First-principles data

Q: What does HSE06 hybrid DFT give for K3LaBi2O6 (P-3m1)?
A: The computed minimum direct band gap is 4.39 eV, the computed Eg (with SOC) is 4.14 eV and the computed minimum direct band gap with spin-orbit coupling is 4.23 eV.

Task: estimate the HSE06 hybrid DFT result for CoPdTeO6 (P-31c).
Answer: computed minimum direct band gap 2.99 eV and computed Eg (with SOC) 2.93 eV

Task: estimate the HSE06 hybrid DFT result for C11H9F2N3O (P-1).
Answer: computed minimum direct band gap 4.50 eV and computed Eg (with SOC) 4.47 eV

Q: What does HSE06 hybrid DFT give for Ba3ScRhO6 (R-3c)?
A: The computed minimum direct band gap is 4.08 eV and the computed Eg (with SOC) is 4.03 eV.

Q: What does HSE06 hybrid DFT give for Mg2AlCr3S8 (R-3m)?
A: The computed minimum direct band gap is 3.14 eV.

Task: estimate the HSE06 hybrid DFT result for Rb3Mn2Cl7 (I4/mmm).
Answer: computed minimum direct band gap 5.60 eV

Task: estimate the HSE06 hybrid DFT result for MgS (P63mc).
Answer: computed minimum direct band gap 4.53 eV and computed Eg (with SOC) 4.51 eV

Task: estimate the HSE06 hybrid DFT result for TlBiMnF6 (P-31c).
Answer: computed minimum direct band gap 4.79 eV and computed Eg (with SOC) 3.96 eV

Q: What does HSE06 hybrid DFT give for MnC10O2N8H8 (P-1)?
A: The computed minimum direct band gap is 2.59 eV.

Q: What does HSE06 hybrid DFT give for C14H21BrO3 (P21)?
A: The computed minimum direct band gap is 5.78 eV and the computed Eg (with SOC) is 5.75 eV.

Task: estimate the HSE06 hybrid DFT result for Ba3SiO5 (P-43m).
Answer: computed minimum direct band gap 4.43 eV and computed Eg (with SOC) 4.41 eV

As measured, TbCrO3 (Pnma) has a band gap of 3.27 eV (powder, UV-Vis diffuse reflectance).
Task: estimate the HSE06 hybrid DFT result for TbCrO3 (Pnma) (remark: 4f levels left out).
Answer: computed minimum direct band gap 4.50 eV

Q: What does GW (G0W0 from r2SCAN) give for Sr3GaRhO6 (R-3c)?
A: The computed minimum direct band gap is 3.93 eV, the spectral weight of the quasiparticle peak at the VBM is 0.76, the QP weight at the CBM is 0.83, the computed Eg (with SOC) is 3.86 eV and the computed minimum direct band gap with spin-orbit coupling is 3.90 eV.

Task: estimate the HSE06 hybrid DFT result for FeAs4 (C2/c).
Answer: computed minimum direct band gap 1.53 eV and computed Eg (with SOC) 1.36 eV

Task: estimate the HSE06 hybrid DFT result for CaAgSeBr (R-3m).
Answer: computed minimum direct band gap 2.63 eV and computed Eg (with SOC) 2.54 eV

Task: estimate the HSE06 hybrid DFT result for Cs2KNaH4 (P2/m).
Answer: computed minimum direct band gap 3.18 eV and computed Eg (with SOC) 3.18 eV

Q: What does HSE06 hybrid DFT give for Cs3ScS3 (C2/m)?
A: The computed minimum direct band gap is 3.57 eV and the computed Eg (with SOC) is 3.57 eV.

Q: What does HSE06 hybrid DFT give for TlAgMg2F6 (Fm-3m)?
A: The computed minimum direct band gap is 5.13 eV, the computed Eg (with SOC) is 4.00 eV and the computed minimum direct band gap with spin-orbit coupling is 5.08 eV.

Q: What does HSE06 hybrid DFT give for VP2O6 (C2/c)?
A: The computed minimum direct band gap is 4.16 eV.

Task: estimate the HSE06 hybrid DFT result for SrSeF6 (R-3m).
Answer: computed minimum direct band gap 5.38 eV and computed Eg (with SOC) 5.20 eV

Q: What does HSE06 hybrid DFT give for CaNi2O4 (C2/m)?
A: The computed minimum direct band gap is 1.88 eV.

Task: estimate the r2SCAN+U result for pyroxene LiGe2VO6.
Answer: computed minimum direct band gap 1.74 eV

Q: What does HSE06 hybrid DFT give for Li3SmS3 (R-3) (remark: 4f levels left out)?
A: The computed minimum direct band gap is 4.10 eV.

Q: What does HSE06 hybrid DFT give for LaMn2O5 (Pbam)?
A: The computed minimum direct band gap is 3.20 eV.